When Pd₂CuGa (P4/mmm, No. 123) is calculated with r2SCAN+rVV10, the mean atomic volume is 13.6 A^3/atom.

We ran PBEsol on NaSr₂AcTe₂Se₂ (P2/m, No. 10) (+3% uniaxial strain along [010]) and found that its mean atomic volume is 33.0 A^3/atom.

When MgRhAgGa (F-43m, No. 216) is calculated with optB88-vdW, the mean atomic volume is 15.8 A^3/atom.

When V₂ZnPd₅ (I4/mmm, No. 139) is calculated with r2SCAN, the mean atomic volume is 14.6 A^3/atom.

When beta-magnesium arsenide (P-3m1, No. 164) is calculated with HSE06, the mean atomic volume is 21.1 A^3/atom. In the lab, Mg3As2 (Pn-3m) shows a volume of 22.70 Å³/atom (diffraction).

When Sr₂CaSbBr₂Cl (P4/mmm, No. 123) is calculated with r2SCAN, the mean atomic volume is 35.4 A^3/atom.

We ran r2SCAN on MgScY (I4mm) and found that its mean atomic volume is 26.8 A^3/atom.

When Cd₅HgSe₄Te₂ (P3m1, No. 156) is calculated with Stillinger-Weber (force field), the mean atomic volume is 29.8 A^3/atom.